Simulation summary

[DFT (r2SCAN)] SrHBr [P4/nmm], S substituting for Br, 1 in 16: lattice constant a = 4.218 Å, lattice parameter c = 7.332 Å, average nearest-neighbor distance at the 9-coordinate dopant site = 3.102 Å, per-atom volume change ΔV/V_0 = -0.269 %
[r2SCAN+D3(BJ)] AlB₂N₂P [Cm], O on the N site (next to 1 B), 8.33% O: lattice constant a = 10.81 Å, lattice parameter b = 2.891 Å, lattice parameter c = 4.820 Å, mean dopant–nearest-neighbour distance = 1.419 Å, per-atom volume change ΔV/V_0 = -2.868 %
[DFT-PBE] B31 NiSi: lattice constant a = 5.190 Å, lattice parameter b = 3.350 Å, lattice parameter c = 5.623 Å, crystal density = 5.896 g/cm^3, mean nearest-neighbour distance = 2.288 Å, shortest interatomic distance = 2.288 Å [expt.: a = 5.186, b = 3.331 Å (orthorhombic Pnma, Pnma setting, powder XRD, on the paper's own axes), density = 5.92 g/cm³]
[DFT (r2SCAN)] rock-salt YSe [Fm-3m], S substituting for Se, 1 in 16: lattice constant a = 5.747 Å, average nearest-neighbor distance at the 6-coordinate dopant site = 2.734 Å, per-atom volume change ΔV/V_0 = -0.629 %
[PBE+D3(BJ)] 1T-TiSe₂ [P3̄m1]: lattice constant a = 3.481 Å, lattice parameter c = 5.861 Å [expt.: a = 3.54, c = 6.007 Å (hexagonal)]
[DFT-PBE] SnGe₂ [P3̄m1], B on the Ge site (next to 4 Ge), 1 in 16: lattice constant a = 4.217 Å, lattice parameter c = 10.43 Å, average nearest-neighbor distance at the 4-coordinate dopant site = 2.229 Å, per-atom volume change ΔV/V_0 = -4.123 %
[PBE+D3(BJ)] Ti₂N₂ClBr [R3m]: lattice constant a = 3.397 Å, lattice parameter c = 27.56 Å, crystal density = 4.324 g/cm^3, mean nearest-neighbour distance = 2.227 Å, mean layer spacing = 9.187 Å
[DFT-PBE] ordered In₁.₅Ga₀.₅O₃ [R3], Al on the Ga site, 1 in 4: lattice constant a = 5.439 Å, lattice parameter c = 14.40 Å, average nearest-neighbor distance at the 6-coordinate dopant site = 1.983 Å, per-atom volume change ΔV/V_0 = -0.872 %
[DFT-PBEsol] Ti₃Al [P6₃/mmc], Mn on the Ti site, 1 in 18: lattice constant a = 5.658 Å, lattice parameter c = 4.577 Å, average nearest-neighbor distance at the 12-coordinate dopant site = 2.788 Å, per-atom volume change ΔV/V_0 = -1.542 %
[DFT-PBEsol] AlRu [R3̄m]: lattice constant a = 4.210 Å, lattice parameter c = 5.153 Å, crystal density = 8.066 g/cm^3, mean nearest-neighbour distance = 2.576 Å, average distance from Al to its 8 nearest neighbors = 2.577 Å [expt.: AlRu (CsCl type (B2), Pm-3m): density = 7.87 g/cm³ (theoretical density)]
[DFT-PBEsol] LaPt₅ [P6/mmm]: lattice constant a = 5.377 Å, lattice parameter c = 4.367 Å [expt.: a = 5.386, c = 4.378 Å (Cu5Ca type)]
[DFT (r2SCAN)] Si2N2O [Cmc21]: lattice constant a = 8.888 Å, lattice parameter b = 5.501 Å, lattice parameter c = 4.856 Å, crystal density = 2.803 g/cm^3, mean nearest-neighbour distance = 1.663 Å, shortest interatomic distance = 1.625 Å [expt.: a = 8.871, b = 5.491, c = 4.85 Å (diffraction, on the paper's own axes), density = 2.81 g/cm³ (orthorhombic, theoretical density)]
[DFT-PBE] Ta₃MoCo₂ [Fmm2]: lattice constant a = 4.922 Å, lattice parameter b = 8.690 Å, lattice parameter c = 8.518 Å, crystal density = 13.79 g/cm^3, mean nearest-neighbour distance = 2.551 Å, shortest interatomic distance = 2.461 Å
[DFT-PBEsol] TaSnS₂ [P6₃/mmc]: lattice constant a = 3.286 Å, lattice parameter c = 17.43 Å, crystal density = 7.414 g/cm^3, mean nearest-neighbour distance = 2.541 Å, shortest interatomic distance = 2.456 Å [expt.: a = 3.307, c = 17.44 Å (neutron powder diffraction), density = 7.31 g/cm³ (density from cell, neutron powder diffraction)]
[DFT (LDA)] anti-NiAs-type NbN: lattice constant a = 2.942 Å, lattice parameter c = 5.475 Å, crystal density = 8.652 g/cm^3, mean nearest-neighbour distance = 2.181 Å, shortest interatomic distance = 2.181 Å [expt.: a = 2.968, c = 5.535 Å (δ', anti-NiAs type, nominal formula, NbNx); NbN (hexagonal): density = 8.4 g/cm³]
[DFT (r2SCAN)] Zr2AlC MAX phase [P63/mmc]: lattice constant a = 3.319 Å, lattice parameter c = 14.58 Å [expt.: a = 3.323, c = 14.57 Å (powder XRD)]
[DFT-PBEsol] WCu₅ [P6₃22], Nb on the W site, 16.7% Nb: lattice constant a = 4.459 Å, lattice parameter c = 8.550 Å, average nearest-neighbor distance at the 12-coordinate dopant site = 2.611 Å, per-atom volume change ΔV/V_0 = 0.475 %
[DFT (r2SCAN)] S-MgCuAl₂: lattice constant a = 3.994 Å, lattice parameter b = 9.219 Å, lattice parameter c = 7.029 Å [expt.: a = 4.012, b = 9.265, c = 7.124 Å (diffraction, on the paper's own axes)]
[DFT (r2SCAN)] ilmenite NaBiO3 [R-3]: lattice constant a = 5.595 Å, lattice parameter c = 15.85 Å [expt.: a = 5.567, c = 15.989 Å (ilmenite, powder neutron diffraction)]
[DFT-PBEsol] CdIn2Se4 [P-42m], Ag substituting for Cd, 1 in 4: lattice constant a = 5.763 Å, lattice parameter c = 5.911 Å, average nearest-neighbor distance at the 4-coordinate dopant site = 2.584 Å, per-atom volume change ΔV/V_0 = -0.773 %
[PBE+D3(BJ)] Pt₃S₂Se₄ [C2/m]: lattice constant a = 6.419 Å, lattice parameter b = 11.12 Å, lattice parameter c = 4.809 Å, crystal density = 9.343 g/cm^3, mean nearest-neighbour distance = 2.457 Å, β (conventional cell) = 90.31 deg
[DFT-PBEsol] RbTiPBr2 [P-6m2]: lattice constant a = 4.179 Å, lattice parameter c = 9.568 Å, crystal density = 3.720 g/cm^3, mean nearest-neighbour distance = 2.648 Å, average distance from Rb to its 6 nearest neighbors = 3.274 Å
[DFT-PBEsol] Ru₂PtNi [Cm]: lattice constant a = 8.745 Å, lattice parameter b = 2.653 Å, lattice parameter c = 4.587 Å, crystal density = 14.45 g/cm^3, mean nearest-neighbour distance = 2.583 Å, β (conventional cell) = 100.1 deg
[DFT-PBEsol] ordered Mg₀.₅Zn₀.₅O [R3̄m], under -1.5% of biaxial strain in the (0001) plane ({111} on the underlying cubic axes): lattice constant a = 2.962 Å, lattice parameter c = 14.74 Å
[DFT-PBE] CdSbS2Cl [Pnma], Se substituting for Cl, 12.5% Se: lattice constant a = 9.657 Å, lattice parameter b = 3.946 Å, lattice parameter c = 12.91 Å, average nearest-neighbor distance at the 2-coordinate dopant site = 2.677 Å, per-atom volume change ΔV/V_0 = 0.153 %
[DFT-PBEsol] MgCdZn₄O₆ [Pmm2], Cu on the Zn site (site 2 of 2), 1 in 8: lattice constant a = 3.300 Å, lattice parameter b = 10.02 Å, lattice parameter c = 4.506 Å, average nearest-neighbor distance at the 4-coordinate dopant site = 1.971 Å, per-atom volume change ΔV/V_0 = -0.477 %
[DFT-PBE] Mg, (10-11) film, about 11 Å thick: lattice constant a = 3.184 Å, lattice parameter b = 15.77 Å, mean nearest-neighbour distance = 3.141 Å, thickness between the outermost atoms = 9.175 Å
[DFT (r2SCAN)] stishovite (SiO₂) [P4₂/mnm]: lattice constant a = 4.185 Å, lattice parameter c = 2.669 Å, crystal density = 4.269 g/cm^3, mean nearest-neighbour distance = 1.760 Å, average distance from Si to its 6 nearest neighbors = 1.777 Å [expt.: a = 4.178, c = 2.666 Å (powder X-ray diffraction), density = 4.29 g/cm³ (stishovite, quenched, zero pressure)]
[DFT-PBEsol] D03 Fe₃Ga: lattice constant a = 5.698 Å, crystal density = 8.520 g/cm^3, mean nearest-neighbour distance = 2.467 Å, shortest interatomic distance = 2.467 Å [expt.: a = 5.812 Å]
[DFT-PBEsol] WSiO₄ [I4₁md]: lattice constant a = 6.117 Å, lattice parameter c = 6.025 Å, crystal density = 8.131 g/cm^3, mean nearest-neighbour distance = 1.792 Å, shortest interatomic distance = 1.752 Å
[DFT-PBEsol] SnS2, As substituting for S in a sheet, 1 in 24: lattice constant a = 3.644 Å, thickness between the outermost atoms = 3.234 Å, average nearest-neighbor distance at the 3-coordinate dopant site = 2.712 Å, per-atom area change ΔA/A_0 = -0.007 %
[DFT-PBEsol] NbW₄ [Fmmm]: lattice constant a = 3.168 Å, lattice parameter b = 4.485 Å, lattice parameter c = 22.53 Å, crystal density = 17.19 g/cm^3, mean nearest-neighbour distance = 2.727 Å, shortest interatomic distance = 2.723 Å